First-principles data

We ran r2SCAN on CoNi2Ir in I-4m2, No. 119 and found that its volume is 11.8 Å³/atom.

When HfZrAg in I4mm, No. 107 is calculated with r2SCAN, the volume is 20.9 Å³/atom.

When V5W2Cr2 in P-1, No. 2 is calculated with r2SCAN, the volume is 13.7 Å³/atom.

When C10H4ClNO2S2 in Pnma is calculated with r2SCAN+rVV10, the volume is 11.7 Å³/atom.

When NiCo2Te4 in Fd-3m, No. 227 is calculated with r2SCAN, the volume is 20.9 Å³/atom.

When BiInCl4 in C2/c is calculated with r2SCAN+rVV10, the volume is 33.5 Å³/atom.

We ran r2SCAN+rVV10 on SnTe2 in Pbca, No. 61 and found that its volume is 35.8 Å³/atom.

We ran r2SCAN on ScZrGe4 in Amm2 and found that its volume is 18.3 Å³/atom.

We ran r2SCAN on Sc2Rh5InSi2 in P4/mbm and found that its volume is 15.6 Å³/atom.

When Mg3Ni2PtIn3 in P-62m, No. 189 is calculated with r2SCAN, the volume is 17.3 Å³/atom.

When Na3Cd3RuO8 in R-3m is calculated with r2SCAN, the volume is 13.4 Å³/atom.

We ran r2SCAN+rVV10 on K2SrCdBiSb in Pmc21 and found that its volume is 34.0 Å³/atom.

We ran r2SCAN on Sc2Pd2Ga3Al in Cm, No. 8 and found that its volume is 16.9 Å³/atom.

We ran r2SCAN on TiAu6Al in C2/m, No. 12 and found that its volume is 16.8 Å³/atom.

When UO2(H3PO2)(H2PO2)2 in P212121 is calculated with r2SCAN, the volume is 11.9 Å³/atom.

When MoS2 in P-6m2, No. 187 is calculated with r2SCAN+rVV10, the volume is 19.8 Å³/atom. In the lab, MoS2 (R3m) shows a volume of 17.68 Å³/atom (diffraction).

We ran r2SCAN on Mn2Pt9Zn in P4/mmm, No. 123 and found that its volume is 14.9 Å³/atom.

We ran r2SCAN+rVV10 on BaSr2GeO in P4/mmm, No. 123 and found that its volume is 27.2 Å³/atom.

We ran r2SCAN+U on Ag2MnF8 in P-3m1 and found that its volume is 13.4 Å³/atom.

We ran r2SCAN on ZrMn5P3 in P2_1/m, No. 11 and found that its volume is 13.2 Å³/atom.

When Li6MgPb2 in P-3m1, No. 164 is calculated with r2SCAN, the volume is 18.7 Å³/atom.

When CrSbSe in P2_13, No. 198 is calculated with r2SCAN, the volume is 21.9 Å³/atom.

When Ba2Ga7Al in P-4m2, No. 115 is calculated with r2SCAN, the volume is 22.4 Å³/atom.

When Cd3PAt3 in Pm, No. 6 is calculated with r2SCAN+rVV10, the volume is 37.0 Å³/atom.

When ZrNi3P2 in C2/m, No. 12 is calculated with r2SCAN, the volume is 12.5 Å³/atom.

We ran r2SCAN on Mg2Si in P-62m, No. 189 and found that its volume is 19.5 Å³/atom. Experiment gives Mg2Si (Fm-3m) a volume of 21.34 Å³/atom (diffraction).

When C7H14ClN10O6Pr in P-1, No. 2 is calculated with r2SCAN+rVV10, the volume is 9.5 Å³/atom.

When C12H6O4S2 in P21/c is calculated with r2SCAN+rVV10, the volume is 10.6 Å³/atom. In the lab, it shows a volume of 11.24 Å³/atom (293 K, diffraction).

When Li4Pr3Ge4 in Immm, No. 71 is calculated with r2SCAN, the volume is 20.7 Å³/atom. In experiments on Li4Pr3Ge4 (Immm), the volume is 20.36 Å³/atom (200 K, diffraction).

We ran r2SCAN+rVV10 on CsLaCl4 in Pnma and found that its volume is 29.0 Å³/atom.

We ran r2SCAN on AcRh(AsO4)2 in C2/m, No. 12 and found that its volume is 13.8 Å³/atom.

When Sr2Cr2O7 in P-1, No. 2 is calculated with r2SCAN+U, the volume is 14.3 Å³/atom.